DFT results

## orthorhombic Al$_{3}$BSb$_{3}$As (space group Amm2)
mBJ results
hole effective mass (harmonic mean over directions): 0.218 m_e

## orthorhombic CdB$_{2}$O$_{4}$ (space group Cccm)
B3LYP results
K$_{0}$: 123 GPa

## hexagonal Hg$_{3}$STe$_{2}$ (space group P6$_{3}$mc)
PBEsol results
G$_{H}$: 12.82 GPa
modulus of elasticity (Hill average): 35.11 GPa
C11: 61.28 GPa
C12: 38.98 GPa
C13: 31.78 GPa
C33: 77.96 GPa

## Hf5Pt3 (space group P-4m2), +1% uniaxial strain along [001]
PBEsol results
volume per atom: 18.3 A^3/atom

## orthorhombic LaScO3 (space group Pnma), +1.6% biaxial strain in the (001) plane
r²SCAN results
a-axis lattice constant: 5.888 Å
unit-cell parameter b: 8.226 Å
c: 5.604 Å
crystal density: 5.673 g/cm3
mean NN distance: 2.165 Å
minimum first-shell distance around Sc: 2.101 Å
expt.: LaScO3 (Pnma): a = 5.794, b = 8.095, c = 5.678 Å (295 K, on the paper's own axes); unstrained LaScO3 (perovskite, Pnma): density = 5.786 g/cm³ (from unit-cell volume)

## hexagonal ordered Cs$_{0.5}$Rb$_{0.5}$Br (space group P$\bar{6}$m2)
HSE06 results
calculated bandgap: 5.11 eV

## Gd3ScO (space group Pm-3m)
PBEsol results
remark: not the ground state
volume per atom: 22.5 A^3/atom

## cubic Lu$_{3}$GaC (space group Pm$\bar{3}$m)
r²SCAN results
remark: without LO-TO splitting
maximum zone-center phonon frequency (no LO-TO splitting): 419 cm⁻¹

## orthorhombic LiMgTlO$_{3}$ (space group Imm2)
ωB97X results
calculated lowest direct bandgap: 7.446 eV

## orthorhombic Rb$_{3}$K$_{3}$Hg$_{3}$TeSe$_{2}$ (space group Imm2)
PBEsol+D3 results
remark: doubtful
electron effective mass m*: 0.41 m_e

## monoclinic Ta$_{2}$NbCN$_{2}$ (space group Cm)
PBEsol results
electronic DOS in a window of about ±0.4 eV centered on the Fermi energy: 0.405 states/eV per atom
G$_{H}$: 216.2 GPa
modulus of elasticity (Hill average): 533.6 GPa
frequency of the highest optical mode at Γ in the computed cell: 650.6 cm⁻¹
excess enthalpy over a mechanical mixture of Amm2 Ta$_{2}$NbN$_{3}$ and Amm2 Ta$_{2}$NbC$_{3}$: -29.59 meV atom⁻¹
Poisson's ratio (Voigt–Reuss–Hill average): 0.234

## rhombohedral ScIn$_{3}$S$_{6}$ (space group R3)
PBEsol results
formation enthalpy: -0.91 eV per atom

## cinnabar CdTe (space group P3$_{1}$21), -1.2% (10$\bar{1}$0) biaxial strain
HSE06 results
calculated bandgap: 1.00 eV
expt.: unstrained CdTe (F-43m): band gap = 1.5 eV (bulk)

## orthorhombic ordered Ga$_{0.75}$Al$_{0.25}$N (space group Pmm2)
PET-OMat-S (machine-learned potential) results
formation enthalpy: -0.75 eV per atom

## tetragonal HfTiSi (space group P4/nmm), +1.6% [110] uniaxial strain
r²SCAN results
volume per atom: 17.3 A^3/atom

## hafnon (HfSiO$_{4}$), ε$_{biax}$ = +2% in the (100) plane, all other strains zero
HSE06+BSE results
excitation energy of the lowest-lying bright excitonic state: 6.296 eV
n$_{BSE}$(589 nm): 2.031

## orthorhombic ordered In$_{0.25}$Ga$_{0.75}$As$_{0.5}$Sb$_{0.5}$ (space group Amm2)
SCAN results
remark: doubtful: it includes the strain energy of another functional's geometry
formation enthalpy: -0.21 eV per atom

## CsBrF2 (space group Pnnm), +1.5% biaxial strain in the (010) plane, other dimensions held
GW (G0W0 from HSE06) results
calculated lowest direct bandgap: 8.237 eV

## cubic SrBrCl (space group F$\bar{4}$3m)
r²SCAN results
average lattice thermal conductivity at 300 K: 1.139 W/mK
isotropic average of the lattice thermal conductivity tensor at 300 K in the absence of isotopic disorder: 1.141 W/mK

## monoclinic MgSnSSe (space group C2/m)
HISS results
calculated bandgap: 1.83 eV

## hexagonal LaPdAl (space group P$\bar{6}$m2), lattice fixed to that of LaPdGa
PBEsol results
electronic DOS in a window of about ±0.2 eV centered on the Fermi energy: 0.916 states/eV per atom
Fermi-surface average of v$_{F}$: 4.044 10⁵ m/s
Drude ħω_p (rms average over x, y and z): 4.643 eV
intraband plasma frequency ω$_{p}$ (E ∥ ab): 4.923 eV
free-carrier plasma energy in the c direction: 4.026 eV
ρ × λ (directional average): 10.88 10⁻¹⁶ Ω m²

## monoclinic Hf$_{3}$S$_{2}$Se$_{2}$Te$_{2}$ (space group C2/m)
rVV10 results
electronic DOS in a window of about ±0.4 eV centered on the Fermi energy: 0.192 states/eV per atom
G$_{H}$: 19.89 GPa
modulus of elasticity (Hill average): 48.93 GPa
Poisson's ratio (Voigt–Reuss–Hill average): 0.230

## tetragonal V$_{2}$Si (space group I4/mcm), lattice fixed to that of Mo$_{2}$Si
r²SCAN results
remark: without LO-TO splitting
maximum zone-center phonon frequency (no LO-TO splitting): 465 cm⁻¹

## rhombohedral Mg$_{7}$S$_{2}$Se$_{3}$Te$_{2}$ (space group R3m), ε$_{biax}$ = +2% in the (0001) plane, all other strains zero
PBEsol results
energy difference ΔE with respect to the unstrained lattice: 6.753 meV atom⁻¹
direction-averaged in-plane stress σ$_{ip}$ (positive for tension): 1.929 GPa

## rhombohedral Lu$_{2}$ScBiO$_{6}$ (space group R3)
HSE06 results
remark: doubtful: it includes the strain energy of another functional's geometry
formation enthalpy: -3.02 eV per atom

## trigonal BeZnSe$_{2}$ (space group P3m1), -3% [0001] uniaxial strain
PET-MAD-S 1.6 (machine-learned potential) results
energy difference ΔE with respect to the unstrained lattice: 8.150 meV atom⁻¹
tension-positive uniaxial stress: -4.366 GPa

## tetragonal CsK$_{2}$AsO$_{4}$ (space group I$\bar{4}$2m), P = 10 GPa
HISS+SOC results
calculated bandgap: 7.04 eV

## cubic Ni$_{7}$Ge (space group Fm$\bar{3}$m), +2.4% (001) biaxial strain
PET-OMat-S (machine-learned potential) results
volume per atom: 11.2 A^3/atom

## B19′ NiTi
PBEsol results
lowest zone-center optical phonon frequency (negative if imaginary): 155.0 cm⁻¹

## CuGa2PSe2 (space group I-4m2)
r²SCAN results
crystal density: 5.099 g/cm3
mean NN distance: 2.379 Å
a-axis lattice constant: 3.897 Å
c: 16.81 Å
mean distance between the gallium site and the 4 closest atoms: 2.403 Å

## trigonal In$_{3}$Al$_{3}$NP$_{5}$ (space group P3m1), P = 1.5 GPa
HSE06 results
calculated lowest direct bandgap: 0.337 eV

## BeSiSb2 (space group I-42d)
MS-B86bl results
formation enthalpy: 0.08 eV per atom